DFT results

SrV4O10 in #2 by r²SCAN+U → computed band gap 1.2 eV
IrAsO5 in #19 by r²SCAN+rVV10 → computed band gap 0.8 eV
Ge3N4 (germanium(IV) nitride) in #215 by hybrid DFT (HSE06) → computed band gap 3.2 eV
Fe3VS4 in #9 by r²SCAN+rVV10 → computed band gap 0.4 eV
Cs2Ag2HgAs2 in #12 by hybrid DFT (HSE06) → computed band gap 2.2 eV
In2TeSe5 in #18 by r²SCAN+rVV10 → computed band gap 0.7 eV
ScSnNbO6 in #61 by DFT (r2SCAN) → computed band gap 3.1 eV
Ba3TeS2 in #62 by DFT (r2SCAN) → computed band gap 2.0 eV
MgTi2Te4 in #227 by r²SCAN+rVV10 → computed band gap 0.0 eV
Pd2HfO5 in #62 by DFT (r2SCAN) → computed band gap 0.5 eV
Mo3Mn in #123 by DFT (r2SCAN) → computed band gap 0.0 eV
LiNO3 (lithium nitrate) in #167 by GW (G0W0 from r²SCAN) → computed band gap 7.3 eV
PrMn2GeSi in I4mm by DFT (r2SCAN) (remark: 4f levels left out) → computed band gap 0.0 eV
Ni7Mn8O24 in P-3 by hybrid DFT (HSE06) → computed band gap 0.0 eV
VSiF7 in #2 by r²SCAN+U+rVV10 → computed band gap 1.7 eV
KBaSb in #216 by hybrid DFT (HSE06) → computed band gap 1.8 eV
Rh2WO6 in Pnma by r²SCANh → computed band gap 1.9 eV
MnTiN2 in #186 by hybrid DFT (HSE06) → computed band gap 1.5 eV
chalcopyrite ZnGeP2 in I-42d by HSE06 with spin-orbit coupling → computed band gap 1.9 eV; vs lab value: band gap 2.0 eV (single crystal, absorption edge and electroreflectance)
Cu2TaO3 in #1 by DFT (r2SCAN) → computed band gap 0.0 eV
IrI2Br2 in #2 by r²SCAN+rVV10 → computed band gap 1.4 eV
NiAs-type IrSn in #194 by DFT (r2SCAN) → computed band gap 0.0 eV
ZnZrN in #143 by DFT (r2SCAN) → computed band gap 0.0 eV
Sr2TaWO6 in I4/m by hybrid DFT (HSE06) → computed band gap 0.7 eV